First-principles data

Task: estimate the DFT-r2SCAN result for HfVSb (#139) (+1% biaxial strain in the (110) plane, other dimensions held).
Answer: mean NN distance 2.815 Å, shortest Sb–neighbor distance in the first coordination shell 2.782 Å and maximum distance from Sb to its first-shell neighbors 2.960 Å

Task: estimate the GAM result for AgGaOS (P21/c).
Answer: lowest photon energy hν with α ≥ 10 μm⁻¹ 2.917 eV, reflectivity R(λ = 589 nm) 17.63 %, real part of the complex refractive index at 589 nm 2.427, optical constant k at λ = 589 nm 0.201, real part of the complex refractive index at 193 nm 1.823 and optical constant k at λ = 193 nm 1.447

Task: estimate the DFT-HSE06 result for Sr2MgTe3 (#164).
Answer: D_calc 4.827 g/cm3, mean NN distance 3.177 Å, a 4.546 Å, cell parameter along the c axis 11.19 Å and mean bond length between the Te site and its 6 nearest neighbours 3.225 Å

Q: What does PET-MAD-S 1.6 (machine-learned potential) give for Mg2PbZnTe4 (#6) (+1.5% uniaxial strain along [100], other dimensions held)?
A: The E_strain is 0.952 meV/atom and the uniaxial stress (+ tensile, − compressive) is 0.596 GPa.

Q: What does DFT-PBEsol give for Co9AuSn2 (#164)?
A: The formation energy per atom is 0.2 eV atom⁻¹.

Q: What does DFT-PBEsol give for Cd6ZnS3Te4 (#160)?
A: The volume is 29 Å³/atom.

Task: estimate the BEEF-vdW result for Ta3Cr2 (I4/mmm) (+3.6% biaxial strain in the (001) plane).
Answer: density of states N(E) averaged over approximately EF ± 0.2 eV 1.154 states/eV per atom, E_strain 39.21 meV/atom and avg. in-plane stress (+ = tension) 10.94 GPa

Q: What does rSCAN give for Pt5Ag (P4/mmm) (+1.6% biaxial strain in the (100) plane, other dimensions held)?
A: The calculated VBM–CBM gap is 0.0 eV.

Q: What does SOGGA give for C15 PuRu2?
A: The magnetization M is 1.3 Bohr magnetons per atom.

Q: What does DFT-r2SCAN give for KCoF3 (#123) (-0.75% uniaxial strain along [001])?
A: The density of states N(E) averaged over approximately EF ± 0.4 eV is 0.702 states/eV per atom, the maximum local spin moment is 2.730 μB, the E_strain is 0.571 meV/atom and the uniaxial stress (+ tensile, − compressive) is -1.151 GPa.
Measurements on unstrained KCoF3 (P4/mmm) find an ordered moment of 3.33 μB (powder, for Co, neutron diffraction).

Task: estimate the DFT (LDA) result for MnFeCoPt (I-4m2) (remark: not the ground state).
Answer: density of states N(E) averaged over approximately EF ± 0.2 eV 1.483 states/eV per atom, ⟨vF⟩ 2.583 10⁵ m/s, DOS spin polarization near EF 32.25 % and maximum local spin moment 1.821 μB

Task: estimate the HSE12s result for WCu7 (#225).
Answer: calculated VBM–CBM gap 0.0 eV